First-principles data

Compound	Symmetry	Case	Method	Calculated lowest direct bandgap [eV]	expt.
hexagonal ordered GaTe₀.₅Se₀.₅	P6̄m2, no. 187	pressurized to 4 GPa	r²SCAN+rVV10	0.764	GaTe0.5Se0.5 (alloy, monoclinic, C2/m): band gap 1.8 eV (nanostructure, photoluminescence)
orthorhombic Pb₂BiTaO₆	Amm2, no. 38	-	DFT-PBEsol	1.785	-
tetragonal germania (GeO₂)	P4₃2₁2, no. 96	-	MS2	3.602	GeO2 (rutile, P42/mnm): band gap 4.68 eV
tetragonal Ga₂AlPAs₂	I4̄m2, no. 119	-1.2% (100) biaxial strain	GW (G₀W₀@PBE)	2.053	-
tetragonal Y₂SiWO₈	I4̄, no. 82	under uniaxial strain of +1% in the [001] direction	HSE06@PBE	4.871	-
Zn2SSe	P3m1	-	DFT (LDA)	1.433	-
monoclinic AgInCl₄	C2/m, no. 12	+1.5% (100) biaxial strain, out-of-plane dimension fixed	hybrid DFT (HSE06)	2.709	-
GeZrO3	P4mm	-	mBJ	3.203	-